First-principles data

With DFT (PBE), we obtain for cesium hexafluoroaluminate (Cs3AlF6) (Fm-3m) a cell volume per atom of 20.9 Å³ per atom. Experiment gives it a volume of 20.26 Å³/atom (diffraction).

Calculations on WMoS3Se (Cm) (-3% biaxial strain in the (100) plane, other dimensions held) with PBE+D3(BJ) yield a mean nearest-neighbour distance of 2.405 Å, a d_min(W–first shell) of 2.377 Å and a largest W–ligand distance in the first coordination shell of 2.513 Å.

With r2SCAN meta-GGA, we obtain for Hf2Rh (I4/mcm) (+1% biaxial strain in the (100) plane) an electronic density of states near the Fermi level (within about 0.2 eV) of 1.039 states/eV per atom, a strain energy Es of 0.922 meV/atom and a half-trace of the in-plane stress tensor (compression negative) of 1.016 GPa.

Calculations on BaPd2As2 (P4/mmm) with PET-OMat-S (machine-learned potential) (remark: doubtful: it relaxed to a cell whose proportions differ from the given one's by over 8%; without LO-TO splitting) yield an ω_max(Γ) of 209 cm^-1.